DFT results

formula & space group & system & lab value & functional & remark & result \\
\hline
polar orthorhombic HfO2 (space group 29) with cation-site Gd at 6.25% and compensating O vacancies on 1.56% of the O sublattice & - & (001) film, -3% biaxial strain, one Hf30Gd2O63 SQS & - & PBEsol & not checked against measurements & average clamped static dielectric constant 20.9; out-of-plane static dielectric constant at fixed strain 22.9; ⟨ε∞⟩ 5.12; κ along the long axis a (static, fixed strain) 18.1; κ along b (static, fixed strain) 21.6; ε33^S (static, polar axis c) 22.9 \\
amorphous Al2O3 film surface carrying 7.2 fluorine atoms per nm² & - & reaction Al* + 3 F* + 3 Si(CH3)3(OCH3)(g) → Al vacancy + Al(OCH3)3(g) + 3 SiF(CH3)3(g) at a top Al atom (originally bonded to 2 O and 2 F), A = 1.11 nm² per surface cell & - & rev-vdW-DF2//r2SCAN+rVV10 & r2SCAN+rVV10 missed its lab check on which materials etch; one patch of a glass that a learned potential made; the surface is metastable, as it has a lower form & overall reaction energy per removed atom 2.74 eV \\
gas-phase silylation TS for WF6 + SiH4 → W(SiH3)F5 + HF & - & on the singlet surface & - & ωB97X-D3(BJ) & - & unsigned imaginary frequency νi 921 cm⁻¹; W–H distance for the extra bond between the two reactants 2.01 Å; Mayer bond index of the additional W–H bond joining the two reactants 0.18; Hirshfeld charge of the first reactant fragment -0.14 e \\
Al & Fm-3m & - & volume 16.41 Å³/atom (diffraction) & RPBE & - & cell volume per atom 16.8 Å^3/atom \\
Al-doped SiGe (F-43m, 7.3×10²⁰ cm⁻³, 3.12% of Si sites substituted) & - & chemically ordered alloy, periodic neutral impurities, r2SCAN lattice of the undoped host, spin-orbit coupling neglected & - & r2SCAN & not checked against measurements & distance of EF below the VB edge (undoped host, equal number of holes, jellium countercharge) 0.295 eV \\
Ag16Ca6N & Im-3m, #229 & r2SCAN-relaxed structure & - & HSE06 + Boltzmann transport with a constant mean free path & the same calculation in r2SCAN missed its lab check; the mean Hall coefficient's sign depends on the scattering that is assumed & ordinary Hall coefficient R0 in the weak-field limit at 295 K (negative for electron-like carriers) 13.7 ×10⁻¹⁰ m³/C \\
Ni(Me-amd)2 adsorbed on Ni(111) & - & Me-amd: N,N'-dimethylacetamidinate & - & RPBE//rev-vdW-DF2 & the same calculation in rev-vdW-DF2 missed its lab check & adsorption energy (negative values indicate binding) 0.29 eV; E_f (vs. Ni(s), CH4(g), NH3(g), H2(g)) 12.38 eV \\
BCl3 on an unpassivated Si0.5Ge0.5(100) film surface, buckled dimers, primitive (2×2) reconstruction & - & adsorbed as the whole molecule, 0.82 per square nanometre & - & ωB97M-V//r2SCAN+rVV10 & the same calculation in r2SCAN+rVV10 missed its lab check; one random arrangement of the alloy; at best metastable, as a reacted form is lower in r2SCAN+rVV10 & E_ads (negative for stable adsorption) -0.53 eV \\
CH2CO adsorbate on Co(0001) & - & - & - & optB88-vdW//rev-vdW-DF2 & the same calculation in rev-vdW-DF2 missed its lab check on binding energies & adsorption free energy in the harmonic approximation at 200 °C and 10 Pa -0.05 eV; adsorption free energy in the harmonic approximation at 300 °C and 10 Pa 0.22 eV; adsorption free energy in the harmonic approximation at 400 °C and 10 Pa 0.48 eV \\
a-InGaZnO (In:Ga:Zn = 1:1:4) & - & O atom (bonded to 1 In and 2 Ga; 3.72 Å from the defect) at interstitial H (charge +1; as a hydroxyl; nearest metals Zn at 2.5 Å, In at 2.6 Å, Ga at 2.7 Å, In at 2.8 Å and Zn at 2.9 Å) & - & HSE06 on r2SCAN geometries & such values missed their lab check; a learned potential made the glass & ¹⁷O quadrupole coupling constant (C_Q) 4.59 MHz \\
CoSi2 & Fm-3m, #225 & Ru diffusion by exchange with a vacancy, occupying the Co lattice site, associated with a missing Co atom & - & RPBE on r2SCAN geometries & not checked against measurements; an upper bound; activation energies built on it missed their lab check & 3D migration barrier 2.10 eV; highest saddle-point energy for solute jumps, relative to the most stable solute–vacancy pair 2.10 eV \\
4H-SiC & P63mc & interstitial Ir, net spin 1 μB at charge 0 and 0 μB at charge -1 & - & HISS & this method missed its lab check & charge-state transition level (0/1-) referenced to the VBM 2.33 eV; charge-state transition level (0/1-) under the CBM 1.35 eV \\